Task: estimate the PBE+D3(BJ) result for Ga5Al3Se8 (P3m1) (+1% biaxial strain in the (0001) plane).
Answer: volume 24.8 Å^3/atom

Task: estimate the DFT (PBE) result for In4AsN3 (P-43m, cubic) (-1.5% uniaxial strain along [001]).
Answer: volume 18.8 Å^3/atom

Q: What does DFT-LDA give for Cs2ScTlCl6 (Fm-3m) (-0.8% biaxial strain in the (001) plane)?
A: The volume is 30.4 Å^3/atom.

Q: What does PET-OMAD-S (machine-learned potential) give for MgAg2SnSe4 (C2/m, monoclinic)?
A: The volume is 21.2 Å^3/atom.

Q: What does PET-OMat-S (machine-learned potential) give for LaPtGe (I41md, tetragonal)?
A: The volume is 23.4 Å^3/atom.

Task: estimate the PET-OMat-S (machine-learned potential) result for NiSi (F-43m, cubic).
Answer: volume 17.0 Å^3/atom
When NiSi (Pnma) is measured, the volume is 12.09 Å³/atom (diffraction).

Task: estimate the vdW-DF-cx result for SnWO5 (I4mm, tetragonal) (at 10 GPa).
Answer: volume 16.7 Å^3/atom

Q: What does DFT-LDA give for zinc-blende GaAs (F-43m) (+1.5% biaxial strain in the (110) plane)?
A: The volume is 22.7 Å^3/atom.
When unstrained GaAs (F-43m) is measured, the volume is 22.59 Å³/atom (diffraction).

Q: What does DFT (PBEsol) give for KSr2AsBr2 (P-6m2, hexagonal)?
A: The volume is 33.3 Å^3/atom.

Q: What does MACE-MPA-0+D3(BJ) (machine-learned potential) give for HfPtS4 (P2/m, monoclinic) (-3% uniaxial strain along [001])?
A: The volume is 19.6 Å^3/atom.

Q: What does DFT (PBEsol) give for Pb6SeTe5 (P-3m1, trigonal)?
A: The volume is 32.6 Å^3/atom.

Q: What does DFT (PBE) give for Mn (Fm-3m, cubic)?
A: The volume is 10.7 Å^3/atom.
When Mn (I-43m) is measured, the volume is 12.20 Å³/atom (diffraction).

Q: What does PBE+D3(BJ) give for In3GaAs4 (Pmmm) (at 3 GPa)?
A: The volume is 21.2 Å^3/atom.

Q: What does revPBE give for HgSnN2 (R3m, rhombohedral)?
A: The volume is 17.6 Å^3/atom.

Task: estimate the PET-MAD-S 1.6 (machine-learned potential) result for ZrTaSi4 (F222, orthorhombic) (+1% uniaxial strain along [001]).
Answer: volume 15.4 Å^3/atom

Q: What does PBE+U give for MnFeB2O6 (P-1, triclinic)?
A: The volume is 9.4 Å^3/atom.

Task: estimate the PET-OMat-S (machine-learned potential) result for HfNbC2 (P4/mmm, tetragonal).
Answer: volume 11.9 Å^3/atom

Task: estimate the DFT (PBE) result for GeSiO4 (Cmmm, orthorhombic).
Answer: volume 8.9 Å^3/atom

Task: estimate the DFT (PBEsol) result for LaPd2Sb2 (P4/nmm, tetragonal) (+0.5% biaxial strain in the (100) plane).
Answer: volume 22.3 Å^3/atom

Q: What does SevenNet-0 (machine-learned potential) give for Pt5TlSi (P4/mmm, tetragonal) (+2.25% biaxial strain in the (001) plane)?
A: The volume is 16.9 Å^3/atom.

Task: estimate the PET-MAD-S 1.6 (machine-learned potential) result for BaZrSb6 (C2/m, monoclinic) (-2.4% biaxial strain in the (001) plane).
Answer: volume 31.1 Å^3/atom

Q: What does r2SCAN meta-GGA give for Al4AsPS3 (P-6m2)?
A: The volume is 19.4 Å^3/atom.

Task: estimate the PET-OMat-S (machine-learned potential) result for HfZrAlN3 (P3m1, trigonal).
Answer: volume 10.9 Å^3/atom

Q: What does PET-OMat-S (machine-learned potential) give for ScPb2TaO6 (Amm2, orthorhombic) (+2% biaxial strain in the (001) plane)?
A: The volume is 14.6 Å^3/atom.